DFT results

r2SCAN+rVV10 predicts that LuGaI (P-3m1) has an atomic volume of 27.2 Å^3/atom.

r2SCAN+rVV10 gives CaLu2Te4 (P2/m) an atomic volume of 32.9 Å^3/atom.

In the lab, ZrSnS3 (Pnma) shows a volume of 23.63 Å³/atom (295 K, diffraction). r2SCAN+rVV10 predicts that ZrSnS3 (Pnma) has an atomic volume of 24.0 Å^3/atom.

r2SCAN+D4 predicts that LaHI2 (P63/mmc) has an atomic volume of 30.5 Å^3/atom.

r²SCAN predicts that BaCuInS3 (Cmcm) has an atomic volume of 22.2 Å^3/atom.

r²SCAN gives ScRhGe2 (Pbam) an atomic volume of 16.4 Å^3/atom.

optB86b-vdW gives Bi2SnTe4 (R-3m) an atomic volume of 33.7 Å^3/atom.

r²SCAN gives Ra2BaF6 (P-3m1) an atomic volume of 21.1 Å^3/atom.